Calculated properties

Ti2TaAl3 (Cmmm), -3.6% uniaxial strain along [100] / DFT (LDA) / calculated energy band gap 0.00 eV
NaCuSe (Cmme), biaxially strained by -2% in the (001) plane / hybrid DFT (HSE06) / calculated energy band gap 2.92 eV
FeSi (Pm-3m), +0.5% biaxial strain in the (111) plane / DFT (LDA) / calculated energy band gap 0.00 eV; vs experiment: FeSi (cubic): band gap = 0.06 eV (approximate, at or below 100 K; gap disappears on warming)
MgAl₂Te₄ (Ama2), in the MgGa₂Te₄ lattice / hybrid DFT (HSE06) / calculated energy band gap 1.76 eV
CsHSb₂MoO₉ (P2₁/c) / hybrid DFT (HSE06) (remark: doubtful: the cell isn't fully relaxed) / calculated energy band gap 4.05 eV
ScCN₂F (Cmcm) / hybrid DFT (HSE06) / calculated energy band gap 3.14 eV
WTiSi3C5 (P3m1) / DFT (LDA) / calculated energy band gap 0.00 eV
MgCdHg2Se4 (P-1), -2.4% biaxial strain in the (010) plane / LC-ωPBE / calculated energy band gap 6.54 eV
silver gallium telluride (P4̄m2) / WC / calculated energy band gap 0.00 eV; vs experiment: AgGaTe2 (I-42d): band gap = 1.36 eV
KAuSe (P4/nmm) / HLE17 / calculated energy band gap 0.62 eV
perovskite potassium zinc fluoride, biaxially strained by +2.4% in the (110) plane / DFT-PBEsol / calculated energy band gap 3.49 eV
PtSSe (P3m1) / rev-vdW-DF2 / calculated energy band gap 0.00 eV
Ca₅PdAg₄ (P4/mmm) / DFT (LDA) / calculated energy band gap 0.00 eV
cadmium oxide (Fm3̄m), biaxially strained by +1.6% in the (001) plane / HSE12s (remark: doubtful) / calculated energy band gap 1.07 eV; vs experiment: unstrained CdO (Fm-3m): optical gap = 2.2 eV
V2MoO8 (Cmm2) / DFT (r2SCAN) (remark: doubtful) / calculated energy band gap 1.11 eV
Pb₃C (Cmme) / DFT-PBEsol / calculated energy band gap 0.00 eV
Sc₃SiS₂ (Immm), biaxially strained by +1% in the (001) plane / hybrid DFT (HSE06) / calculated energy band gap 0.00 eV
PbH₄ (C2/c), at a pressure of 1 GPa / optB88-vdW / calculated energy band gap 3.06 eV
ScWMo₄ (C2/m), uniaxially strained by +2% along [001] / DFT (r2SCAN) / calculated energy band gap 0.00 eV
LiRhS₂ (R3̄m) / DSH / calculated energy band gap 2.23 eV
RuCo5Cu2 (P-6m2) / GAM / calculated energy band gap 0.00 eV
alpha-MgH2 (P42/mnm) / DFT (r2SCAN) / calculated energy band gap 4.38 eV
Sr₂BiTaO₆ (Fm3̄m) / TPSS / calculated energy band gap 2.31 eV
Sc₂Au₂Zn₃ (C2/m) / DFT-PBEsol / calculated energy band gap 0.00 eV
C₆H₄S₄ (P2₁/c), at a pressure of 4.5 GPa / HSE06+D3(BJ) / calculated energy band gap 1.75 eV
zinc aluminate spinel, +4.5% [001]/[110] shear strain / MN12-SX / calculated energy band gap 5.77 eV
NaRhAs (P2₁3) / DFT (r2SCAN) / calculated energy band gap 0.00 eV
CuAuSn₈ (C222), biaxially strained by +1.6% in the (010) plane / DFT-PBEsol / calculated energy band gap 0.00 eV
Ga5As2Sb3 (I-4m2), +1.6% uniaxial strain along [110] / r2SCANh / calculated energy band gap 0.71 eV
Pb7SnSe8 (Fm-3m), +1% biaxial strain in the (001) plane / PBEsol0 / calculated energy band gap 0.91 eV
Rb₃NbO₄ (I4̄2m) / hybrid DFT (HSE06) / calculated energy band gap 4.69 eV
zinc tin antimonide (I4̄2d) / hybrid DFT (HSE06) / calculated energy band gap 0.48 eV; vs experiment: band gap = 0.4 eV (chalcopyrite, 298 K)